Calculated properties

Task: estimate the DFT (LDA) result for BaSnHf2O6 (space group P4/mmm) (P = 2 GPa).
Answer: average volume per atom 13.6 Å3/atom

Q: What does PBEsol+SOC give for a freestanding sheet of TiBr2 (uniaxial ε = -1.2% along the shortest lattice translation)?
A: The IP is 4.43 eV.

Q: What does DFT-PBE give for PdCuIn (space group P3m1) (remark: doubtful)?
A: The mean Fermi speed is 8.393 10⁵ m/s.

Q: What does DFT-PBEsol give for VOF (space group P21/c)?
A: The DOS near EF (about ±0.4 eV) is 0.370 states/eV per atom, the spin polarisation in the vicinity of the Fermi level is 98.82 % and the largest atomic spin magnetic moment is 1.850 Bohr magnetons.

Q: What does HSE06@PBE give for SrGaGeH (space group P3m1) ((10-10)-plane biaxial strain: -2%)?
A: The computed lowest direct band-gap energy E_dir is 0.955 eV.

Q: What does SevenNet-l3i5+D3(BJ) (machine-learned potential) give for WMoS2Se2 (space group P3m1) ((0001)-plane biaxial strain: -2.4%) (remark: without LO-TO splitting)?
A: The ω_max(Γ) is 430 1/cm.

Task: estimate the DFT-r2SCAN result for ZrHf4Nb3N8 (space group R3m) (P = 10 GPa).
Answer: average volume per atom 11.0 Å3/atom

Task: estimate the GFN1-xTB (tight binding) result for Si6CGe5 (space group P3m1) (P = 4 GPa).
Answer: average volume per atom 20.2 Å3/atom

Q: What does CHGNet 0.3.0 (machine-learned potential) give for PdTe2 (space group P-3m1) (+1.2% biaxial strain in the (0001) plane) (remark: without LO-TO splitting)?
A: The ω_max(Γ) is 153 1/cm.

Q: What does DFT-PBE give for AgAlO2 (space group R3m) (P = 4.5 GPa)?
A: The ΔV/V0 is -2.817 %.

Q: What does DFT (LDA) give for α-Sn (space group Fd-3m) (remark: without LO-TO splitting)?
A: The ω_max(Γ) is 196 1/cm.
As measured, Sn (alpha (diamond cubic), Fd-3m) has a highest zone-centre phonon of 196.7 cm⁻¹ (film, 300 K, Raman mapping).

Q: What does EAM (force field) give for Al (fcc (A1) input geometry)?
A: The average volume per atom is 16.6 Å3/atom.
Experimentally, Al (Fm-3m) has a volume of 16.41 Å³/atom (diffraction).

Q: What does SevenNet-l3i5 (machine-learned potential) give for Ag2InGaTe4 (space group Ama2)?
A: The formation energy is -0.26 eV atom⁻¹.

Task: estimate the DFT-PBEsol result for Pd2MnNiO4 (space group C2/m).
Answer: computed band gap 0.00 eV

Task: estimate the PET-OMat-S (machine-learned potential) result for CoSn2 (space group I4/mcm) (remark: without LO-TO splitting).
Answer: ω_max(Γ) 214 1/cm

Task: estimate the MEAM (force field) result for B2 PtAl (space group Pm-3m) ((001)-plane biaxial strain: +0.75%).
Answer: E(ε) − E(0) 0.752 meV per atom and average in-plane stress (tensile positive) 1.074 GPa